Formula & Symmetry & System & Functional & Theoretical VBM–CBM gap [eV] & observed \\
\hline
SrMgO2 & P4/nmm & on the lattice of BaMgO2 & hybrid DFT (HSE06) & 4.1 & - \\
InLiS & Cmcm, No. 63 & - & hybrid DFT (HSE06) & 0.5 & - \\
chalcopyrite SnZnAs$_{2}$ & - & - & DFT (r2SCAN) & 0.3 & band gap 0.73 eV (chalcopyrite, 300 K) \\
AlInP$_{2}$ & I$\bar{4}$2d, No. 122 & -3% biaxial strain in the (001) plane & hybrid DFT (HSE06) & 2.3 & In0.5Al0.5P (zincblende random alloy, F-43m): smallest direct gap 2.6 eV (film, low-temperature optical absorption) \\
ScN & P4$_{2}$/mnm, No. 136 & - & HISS & 3.8 & ScN (Fm-3m): band gap 0.9 eV \\
In$_{2}$ZnS$_{2}$Se$_{2}$ & P1, No. 1 & at 4 GPa & hybrid DFT (HSE06) & 2.3 & - \\
TlSbTeO6 & P312 & +2% biaxial strain in the (0001) plane & HSEsol & 2.4 & - \\
CaSrBa$_{2}$S$_{4}$ & P2/m, No. 10 & - & DD-r2SCANH & 3.9 & - \\
InPtMg & F$\bar{4}$3m, No. 216 & - & hybrid DFT (HSE06) & 0.0 & - \\
matlockite-type BaFCl & P4/nmm, No. 129 & +3.6% shear strain between [001] and [110] & DFT (PBEsol) & 5.2 & - \\
Ga$_{5}$BAs$_{6}$ & Pmm2, No. 25 & - & HISS+SOC & 1.6 & - \\
MnAg2AuS4 & I-42m & +0.5% biaxial strain in the (001) plane & DFT (LDA) & 0.0 & - \\
I$_{8}$BrCl$_{3}$ & P1, No. 1 & -0.75% biaxial strain in the (100) plane & rVV10 & 1.1 & - \\
AlB$_{2}$ & P6/mmm, No. 191 & -0.5% uniaxial strain along [0001] & hybrid DFT (HSE06) & 0.0 & - \\
Mg$_{2}$GeSe$_{4}$ & Fd$\bar{3}$m, No. 227 & at 4.5 GPa & hybrid DFT (HSE06) & 0.3 & Mg2GeSe4 (orthorhombic, Pnma) at ambient pressure: band gap 2.02 eV (single crystal) \\
perovskite KZnF3 & Pm-3m & - & M08-HX & 10.6 & - \\